Zn3SeTe2 [No. 156] by DFT-LDA => arithmetic mean of the Voigt and Reuss shear moduli 23.56 GPa, aggregate Young's modulus Y (VRH) 62.35 GPa, elastic stiffness constant C11 95.32 GPa, elastic stiffness constant C12 42.58 GPa, elastic stiffness constant C13 37.87 GPa
ordered InGa0.5Al0.5S3 [No. 187], 1 GPa by HSE06@PBE => computed electronic band gap 1.3 eV
ordered W0.5Mo0.5SSe [No. 187] by GFN1-xTB (tight binding) (remark: doubtful: it relaxed to a cell whose proportions differ from the given one's by over 8%) => conduction-band effective mass 0.83 m₀
Cu7InO4 [No. 12], -2% isotropic strain within the (001) plane by GGA-PBEsol (remark: without LO-TO splitting) => highest Γ-point phonon frequency 664 1/cm
ordered Hf0.5Ti0.5Si2 [No. 38], -3% isotropic strain within the (001) plane by GGA-PBE => electronic density of states near the Fermi level (within about 0.2 eV) 0.236 states/eV per atom, E_strain 28.39 meV/atom, mean in-plane stress (negative in compression) -10.29 GPa
Fe6TiSi6 [No. 191] by PET-OMat-S (machine-learned potential) => K0 178 GPa
ZrV5CN5 [P3m1], -1% biaxial strain in the (0001) plane by r2SCAN meta-GGA => computed electronic band gap 0.0 eV
Ga4Fe2WNbGe4 [No. 121] by DFT-LDA (remark: not the ground state) => volume per atom 15 Å³/atom
NbTaO5 [No. 6] by HSE06@PBE => computed electronic band gap 3.6 eV
AgAl [No. 12], +1% isotropic strain within the (100) plane by GGA-PBE => electronic density of states near the Fermi level (within about 0.2 eV) 0.370 states/eV per atom, mean magnitude of the group velocity on the Fermi surface 9.398 10⁵ m/s, E_strain 0.633 meV/atom, mean in-plane stress (negative in compression) 0.656 GPa
NbTaAsN [No. 7] by GGA-PBE => electronic density of states near the Fermi level (within about 0.2 eV) 0.229 states/eV per atom
SrSnS3 [R3m], at 3 GPa by HSEsol => computed min. direct gap 0.977 eV
Ti2TaVS8 [Cmm2], +0.5% biaxial strain in the (100) plane by GGA-PBEsol => net magnetic moment μ 0.1 Bohr magnetons per atom
hunchunite (PbAu2), -1% isotropic strain within the (001) plane by GGA-PBEsol => calculated density 16.01 g/cm3, average nearest-neighbour interatomic distance 2.945 angstrom, shortest bond length from Au to its first coordination sphere 2.783 angstrom, longest Au–neighbour distance in the first coordination sphere 2.815 angstrom, out-of-plane strain normal to (001) 1.242 %
NbTiCrN3 [No. 164], P-3m1 site ordering, fraction of unlike pairs = 0% by GGA-PBEsol => computed electronic band gap 0.0 eV
ordered TaMoS3.5Se0.5 [No. 156], +0.75% isotropic strain within the (0001) plane by PBE+D3(BJ) => out-of-plane strain normal to (0001) -0.204 %
rock-salt MgS [Fm-3m] by PBE0@PBE => computed electronic band gap 4.5 eV
NaLuS2 [R-3m], +3.6% shear strain between [1-100] and [11-20] by DFT-LDA (remark: doubtful) => conduction-band effective mass 0.45 m₀
FeCoB [Amm2], +3% uniaxial strain along [100] by WC => net magnetic moment μ 1.0 Bohr magnetons per atom
MgCdTe2 [R3m], +0.75% biaxial strain in the (0001) plane by PET-OMat-S (machine-learned potential) => E_strain 0.814 meV/atom, mean in-plane stress (negative in compression) 0.487 GPa
β′-MoO3 by rev-vdW-DF2 => lattice parameter a 7.304 angstrom, unit-cell edge length b 7.475 angstrom, lattice parameter c 10.45 angstrom, calculated density 4.557 g/cm3, average nearest-neighbour interatomic distance 1.768 angstrom, lattice parameter β (conventional cell) 132.7 °; vs experiment: a = 7.425 Å (neutron powder diffraction, on the paper's own axes); MoO3 (orthorhombic, Pnma): density = 4.71 g/cm³
ordered Si0.5Ge0.5 [No. 51], -1% isotropic strain within the (001) plane by PET-OMat-S (machine-learned potential) => E_strain 1.882 meV/atom, mean in-plane stress (negative in compression) -1.381 GPa
WSb2 [No. 12], in the NbSb2 lattice by r2SCAN meta-GGA => electronic density of states near the Fermi level (within about 0.4 eV) 0.473 states/eV per atom
Cd3SrO4 [No. 166], in the SrCa3O4 lattice by GGA-PBEsol => average nearest-neighbour interatomic distance 2.422 angstrom, mean distance between the cadmium site and the 6 closest atoms 2.412 angstrom
ordered Hf0.5Ti0.5O2 [No. 119], +1.5% isotropic strain within the (110) plane by HSE06 hybrid DFT => computed electronic band gap 3.8 eV; vs experiment: Hf0.5Ti0.5O2 (orthorhombic, Pbcn): optical gap = 3.42 eV (film, annealed, indirect allowed transition, XPS Hf:Ti 0.38:0.62, optical absorption)
AuRb [No. 221] by PET-OMat-S (machine-learned potential) => arithmetic mean of the Voigt and Reuss shear moduli 7.30 GPa, aggregate Young's modulus Y (VRH) 18.27 GPa, elastic stiffness constant C11 21.88 GPa, elastic stiffness constant C12 7.43 GPa, elastic stiffness constant C44 7.35 GPa, isotropic Poisson ratio (VRH) 0.251
zinc blende AlAs [No. 216] by r2SCAN meta-GGA => conduction-band effective mass 0.31 m₀; vs experiment: electron mass = 0.35 m_e (zincblende, X minimum)
TiSe2, ultrathin sheet, strained +1.2% along both in-plane axes by r2SCAN meta-GGA => electronic density of states near the Fermi level (within about 0.2 eV) 0.138 states/eV per atom, E_strain 2.064 meV/atom, mean in-plane stress (σxx + σyy)/2 (negative in compression) 1.012 N/m
Nb2TaHfN4 [No. 25], -1.5% isotropic strain within the (001) plane by GGA-PBE => electronic density of states near the Fermi level (within about 0.2 eV) 0.314 states/eV per atom
RhCa2O4 [No. 64] by optB88-vdW => net magnetic moment μ 0.1 Bohr magnetons per atom
TiBaO3 [No. 87] by GGA-PBE (remark: doubtful) => harmonic mean of the directional hole effective masses 2.521 m₀
ordered In0.5Ga0.25Al0.25N [No. 121] by GGA-PBE => lattice parameter a 4.733 angstrom, lattice parameter c 9.589 angstrom, calculated density 5.913 g/cm3, average nearest-neighbour interatomic distance 1.996 angstrom